First-principles data

According to LDA (VWN), the Nb-Ru-Co compound NbRuCo₂ (P4/mmm, #123) has a density of states N(E) averaged over approximately EF ± 0.2 eV of 1.095 states/eV per atom and an average electron speed at the Fermi level of 3.194 10⁵ m/s.

According to DFT (PBEsol), AlNbO₄ (aluminum orthoniobate) (Pbcn, #60) (remark: doubtful) has an electron band mass of 0.97 m₀.

At the DFT-LDA level, the Fe-Pt-Ni compound FePtNi₆ (P4/mmm, #123) (+3.38% shear strain between [100] and [001]) shows a density of states N(E) averaged over approximately EF ± 0.2 eV of 1.343 states/eV per atom, a spin polarisation of the electronic states near the Fermi level of -52.96 % and a maximum atom-resolved spin moment of 2.699 Bohr magnetons.

According to r2SCAN meta-GGA, ordered CdSnS₁.₅Te₀.₅ (Pmmm, #47) has a density of states N(E) averaged over approximately EF ± 0.2 eV of 0.155 states/eV per atom.

According to PET-OMat-S (machine-learned potential), the titanium tantalum oxide TiTaO₄ (Cmmm, #65) has an average volume per atom of 11 Å³ per atom.

According to r2SCAN+D3(BJ)-ATM, ordered In₀.₇₅Ga₀.₂₅Se (Cm, #8) has a direction-averaged hole mass mh (harmonic mean) of 0.247 m₀.

As measured, SrRuO3 (Pnma) has a volume of 12.08 Å³/atom (diffraction). At the PET-OMat-S (machine-learned potential) level, tetragonal monostrontium ruthenate (I4/mcm, #140) shows an average volume per atom of 12 Å³ per atom.

At the PW91 level, NaTaSO2 (P4/mmm) shows an electron band mass of 0.25 m₀.

According to GFN1-xTB (tight binding), LiAg3Cl4 (P-43m) (-3% biaxial strain in the (001) plane) has an average volume per atom of 24 Å³ per atom.

At the PET-OMat-S (machine-learned potential) level, the Ru-Cu compound RuCu₄ (R3̄m, #166) shows a G_Hill of 64.37 GPa, a VRH-averaged elastic modulus E of 170.8 GPa, an elastic constant C11 of 280.2 GPa, an elastic constant C12 of 129.0 GPa, an elastic constant C13 of 97.65 GPa and an elastic constant C33 of 269.3 GPa.

According to DFT (PBE), TaInO2 (P-6m2) has a B0 of 97 GPa.

At the DFT (PBE) level, ordered Sn₀.₂Si₀.₈C (P3m1, #156) shows a direction-averaged hole mass mh (harmonic mean) of 0.603 m₀.